Calculated properties

Formula, Symmetry, experimental value, Theory, Remark, Cell volume per atom [A^3/atom]
trigonal AlGa7As4Sb4, No. 156, -, PBEsol, -, 26
LiCa4B3N6, Im-3m, volume = 12.86 Å³/atom (diffraction), PET-OMat-S (machine-learned potential), -, 13
Zn3CdGe2Si2O12, P1, -, PBEsol, -, 9
tetragonal strontium titanium manganese oxide (Sr2TiMnO6), No. 123, -, PET-OMat-S (machine-learned potential), not the ground state, 12
monoclinic scandium aluminum indium nitride (Sc2Al3InN6), No. 12, -, PET-MAD-S 1.6 (machine-learned potential), -, 10
trigonal SnGe3Sb4, No. 164, -, PET-OMAD-S (machine-learned potential), -, 25
orthorhombic AgNO2, No. 44, volume = 14.10 Å³/atom (diffraction), PET-OMAD-S+D3(BJ) (machine-learned potential), -, 13
Si4GeC3, P-43m, -, PW91, -, 13
MoAlB MAB phase, -, volume = 11.61 Å³/atom (diffraction), PBEsol, -, 11
half-Heusler TiPtGe, F-43m, -, PET-MAD-S 1.6+D3(BJ) (machine-learned potential), -, 17
monoclinic YInSc3AlN6, No. 8, -, PBEsol, -, 12
Al4PAs3, Pmm2, -, GFN1-xTB (tight binding), -, 22
monoclinic Cs2Mg2Br3I3, No. 6, -, MACE-MPA-0 (machine-learned potential), -, 39
trigonal aluminum gallium arsenide (Al3GaAs4), No. 156, -, PBE, -, 24
cubic Ge7C, No. 215, -, GFN1-xTB (tight binding), -, 21
trigonal Sn3Bi2 intermetallic, No. 164, -, PBE, -, 34